## spinel magnesium thiochromite, at a pressure of 5 GPa
vdW-DF-cx results
highest spin moment of any atom: 2.854 Bohr magnetons

## MgCr4Se8 [#160]
HSE06 results
highest spin moment of any atom: 3.237 Bohr magnetons

## CuVSiO4 [Cmcm]
PBE+U results
highest spin moment of any atom: 1.960 Bohr magnetons

## Ni3Au5 [#99]
PBEsol results
highest spin moment of any atom: 0.516 Bohr magnetons

## SrB2MnO6 [#148]
PBE+U results
highest spin moment of any atom: 3.180 Bohr magnetons

## MnTe [P63/mmc], +3.6% biaxial strain in the (0001) plane
HSE06 results
highest spin moment of any atom: 4.320 Bohr magnetons
experiment: MnTe (P63/mmc): ordered moment = 4.62 μB (for Mn, at 2 K, by neutron diffraction, on a single crystal)

## Li2NiV3O10 [#6]
PBE+U results
highest spin moment of any atom: 2.000 Bohr magnetons

## spinel Mg2VO4, +1.2% shear deformation between [001] and [110]
LDA results
highest spin moment of any atom: 0.920 Bohr magnetons
E_strained − E_unstrained: 0.334 meV/atom
shearing stress (τ): 1.101 GPa